DFT results

InAlPSb (space group R3m), (0001) in-plane biaxial strain of -1% | DFT (LDA) | calculated E_gap 0.00 eV
beta-K₂Hg₃Ge₂S₈ | HSE06@PBE | calculated E_gap 2.42 eV; vs measured: band gap = 2.7 eV
MnS (space group R-3m) | TASK | calculated E_gap 2.15 eV
Li₂Ag₂SeTe (space group P4mm) | PBE+D3 | calculated E_gap 0.35 eV
YScInAlO₆ (space group R3), +3% uniaxial deformation along [11̄00] | DFT-PBEsol | calculated E_gap 3.40 eV
Mg₂GaAl₃O₈ (space group Cm), +0.75% uniaxial deformation along [010] | PBE0@PBE | calculated E_gap 5.82 eV
ScBN₂ (space group P6̄m2) | r²SCAN+rVV10 | calculated E_gap 0.00 eV
ZnIn₂Se₄ (space group C2) | r²SCAN0 | calculated E_gap 2.90 eV; vs measured: ZnIn2Se4 (defect chalcopyrite, I-4): band gap = 1.82 eV (photoelectric)